Calculated properties

B3 Nb1 Y1 (P21/m, No. 11); r²SCAN; bulk modulus B0 182 GPa
Be1 Cs1 F4 Rb1 (P21/m, No. 11); r²SCAN; bulk modulus B0 22 GPa
Mo3 S6 Te2 W1 (P-6m2, No. 187); r²SCAN+rVV10; bulk modulus B0 55 GPa
F1 K2 O10 Sc1 Si4 (I4/m, No. 87); r²SCAN; bulk modulus B0 76 GPa
Al4 Au3 La1 (P4/mmm, No. 123); r²SCAN; bulk modulus B0 108 GPa
Fe1 La1 P2 Ru1 (I-4m2, No. 119); r²SCAN; bulk modulus B0 104 GPa
Nb3 Se4 (C2/m, No. 12); r²SCAN; bulk modulus B0 91 GPa
Sr2Ir3AgGa4 (P-4m2); r²SCAN; bulk modulus B0 109 GPa
In6 Si4 Y11 (I4/mmm, No. 139); r²SCAN; bulk modulus B0 70 GPa
Ag1 Ge4 Sr2 Zn3 (P-4m2, No. 115); r²SCAN; bulk modulus B0 65 GPa
C1 Cl3 Th2 (C2/m, No. 12); r²SCAN+rVV10; bulk modulus B0 37 GPa
La1 Nb6 Sn5 (R-3m, No. 166); r²SCAN; bulk modulus B0 130 GPa
Hg1 Rb2 Sn1 Te4 (I-42m, No. 121); r²SCAN+rVV10; bulk modulus B0 20 GPa
In5Se (P4/mmm); r²SCAN; bulk modulus B0 34 GPa
CrVO4-type titanium(III) phosphate (Cmcm, No. 63); r²SCAN+U; bulk modulus B0 106 GPa [experiment: bulk modulus = 72 GPa (single crystal, room-temperature X-ray diffraction under pressure)]
AgZnGaTe3 (Cm); r²SCAN+rVV10; bulk modulus B0 50 GPa